Calculations on Ga6NPAs4 (Pm) with MACE-MPA-0 (machine-learned potential) yield an enthalpy of formation of -0.28 eV per atom. With optB86b-vdW, we obtain for TiSi3O8 (P2/m) (+1.5% biaxial strain in the (001) plane) a mh* (harmonic average over directions) of 1.528 m₀. Calculations on calcium magnesium titanium nitride (CaMg3Ti4N8) (P1) with r²SCAN yield an enthalpy of formation of -1.55 eV per atom. Calculations on intermetallic MgCd3Zr4Bi4 (Amm2) with GGA-PBEsol (remark: doubtful) yield an average DOS within approximately ±0.4 eV of the Fermi level of 0.480 states/eV per atom. Calculations on Sn3Si4Ge7 (R3m) (R3m order with 43% unlike pairs) with PET-OMat-S (machine-learned potential) yield a volume of 25.2 Å3/atom. With PET-OMat-S (machine-learned potential), we obtain for Mg2Ir2Ga3 (C2/m) (+2.4% biaxial strain in the (001) plane, other dimensions held) an energy difference ΔE with respect to the unstrained lattice of 11.22 meV atom⁻¹ and a mean biaxial stress (tension positive) of 4.035 GPa. With r²SCAN, we obtain for K3Na6SbAs2O12 (I222) an electron effective mass of 0.54 m₀. With rev-vdW-DF2, we obtain for tungsten sulfide (WS2) (Pa-3) an aggregate shear-wave velocity VS of 2.710 km s⁻¹ and a Debye temperature derived from elastic moduli of 351.2 K. In the lab, WS2 (2M (monoclinic, 1T' layers), C2/m) shows a Debye temperature of 213.4 K (powder, calorimetric, heat capacity). Calculations on La2Pt2SiGe3 (Amm2) (-3% uniaxial strain along [001]) with PET-OMat-S (machine-learned potential) yield an energy difference ΔE with respect to the unstrained lattice of 5.630 meV atom⁻¹ and a uniaxial tensile stress (negative in compression) of -2.905 GPa. Calculations on Co2Ni2GeSi (P4mm) with SevenNet-l3i5 (machine-learned potential) yield an incompressibility of 198 GPa. With GGA-PBEsol, we obtain for AuAs3O8 (C2/m) (remark: without LO-TO splitting) an ω_max(Γ) of 889 cm^-1. With optB88-vdW, we obtain for hafnium zirconium vanadium selenide (HfZrVSe6) (R3) a magnetic moment of 0.12 μ_B/atom. Calculations on Cs3NbO2S2 (Imm2) (on the lattice of Cs3VO2S2) with vdW-DF3-opt1 yield a calculated Eg^dir of 2.991 eV. With vdW-DF3-opt2, we obtain for AuS (Fm-3m) an average DOS within approximately ±0.2 eV of the Fermi level of 0.462 states/eV per atom, a mean carrier speed at the Fermi energy of 9.971 10⁵ m/s and an energy per atom referenced to the P21/c structure of 158.6 meV atom⁻¹. Calculations on Ga2AlPAs2 (Imm2) with GGA-PBEsol yield a softest optical mode frequency at q = 0 (negative if unstable) of 71.39 cm^-1. With HSE, we obtain for Ag4Cd2SiGeS8 (Pm) (+2% biaxial strain in the (001) plane) a calculated electronic band gap of 1.99 eV. With HSE, we obtain for hafnium niobium molybdenum sulfide (HfNbMoS6) (R3) (remark: not the ground state) an average DOS within approximately ±0.2 eV of the Fermi level of 0.072 states/eV per atom, a spin polarization P close to the Fermi level of 57.89 % and a maximum site-projected spin moment of 2.060 Bohr magnetons. Calculations on Ga4B3As7 (R3m) (+1% biaxial strain in the (0001) plane) with HSE yield a calculated Eg^dir of 0.959 eV, an energy difference ΔE with respect to the unstrained lattice of 2.359 meV atom⁻¹ and a mean biaxial stress (tension positive) of 1.988 GPa. With WC, we obtain for MgHg2ZnTe4 (P-4m2) (+1% uniaxial strain along [001]) a calculated Eg^dir of 0.424 eV. With PET-MAD-S 1.6 (machine-learned potential), we obtain for CdSnGePAs (P1) an isotropic shear modulus μ (Hill approximation) of 29.03 GPa, a VRH-averaged elastic modulus E of 74.27 GPa, a Hill-averaged Poisson ratio of 0.279, a longitudinal acoustic velocity (polycrystalline average) of 4.098 km s⁻¹, an aggregate shear-wave velocity VS of 2.267 km s⁻¹ and a Debye temperature derived from elastic moduli of 260.4 K. Calculations on intermetallic WFe3Ni4 (I4/mmm) (at 4 GPa) with EAM (force field) yield a volume of 11.3 Å3/atom. With PBEsol+SOC, we obtain for copper iron selenide (CuFe2Se4) (C2/m) (remark: doubtful: the result may owe much to the strain of another method's geometry) a magnetic moment of 0.56 μ_B/atom. Calculations on Mn23Si6 (Fm-3m) (at 1.5 GPa) with SevenNet-l3i5 (machine-learned potential) yield an isotropic shear modulus μ (Hill approximation) of 78.02 GPa, a VRH-averaged elastic modulus E of 205.2 GPa, a C11 of 269.2 GPa, a C12 of 142.2 GPa, a C44 of 89.54 GPa and a Hill-averaged Poisson ratio of 0.315. With SOGGA, we obtain for NbNi2 (Immm) a volume of 12.5 Å3/atom.